First-principles data

We ran LDA on AlHO2 (#36) (-0.8% biaxial strain in the (010) plane) and found that its mean electron effective mass is 0.44 m_e.

We ran HSEsol on MgSnN2 (R3m) (on the lattice of MgGeN2) and found that its computed smallest direct gap is 1.254 eV. When unstrained MgSnN2 (alloy, Fm-3m) is measured, the band gap is 2.3 eV.

We ran LDA on S5Se3W4 (#156) and found that its hole mass (harmonic mean over directions) is 0.799 m_e.

We ran HSE06@PBE on hexagonal CdTe and found that its computed band gap is 1.49 eV. Experimentally, CdTe (P63mc) has a band gap of 1.47 eV (film, UV-Vis absorption).

We ran PBEsol on Ba2PbSnO6 (P4/mmm) (-0.75% uniaxial strain along [100]) (remark: doubtful) and found that its density of states within about 0.2 eV of the Fermi level is 0.044 states/eV per atom.

We ran LDA on Cl6CsPbRb (#216) and found that its formation energy is -1.58 eV/atom.

We ran mBJ+SOC on SnSi3C4 (P-43m) (-0.5% biaxial strain in the (111) plane) and found that its computed smallest direct gap is 2.374 eV.

We ran PET-MAD-S 1.6 (machine-learned potential) on SnSi2Ge3 (Cc) (+1.5% biaxial strain in the (001) plane) and found that its volume is 24.1 Å³/atom.

We ran vdW-DF on a sheet of Ge2S5Y2 and found that its ionization energy is 6.81 eV.

We ran r2SCAN on TiRu3O8 (Immm) and found that its volume is 10.5 Å³/atom.

We ran LDA on AuCoLa2Sb4 (#115) (-0.75% biaxial strain in the (001) plane) and found that its lattice constant a is 4.308 Å, its lattice constant c is 10.29 Å, its density is 8.872 g/cm³, its mean distance to the nearest neighbour is 2.902 Å, its shortest distance from Sb to its first shell of neighbours is 2.679 Å and its longest distance from Sb to its first shell of neighbours is 3.343 Å.

We ran r2SCAN on Cu2FeS4Sn (#42) (+1.12% shear strain between [010] and [100]) and found that its largest spin moment on one atom is 3.103 μB.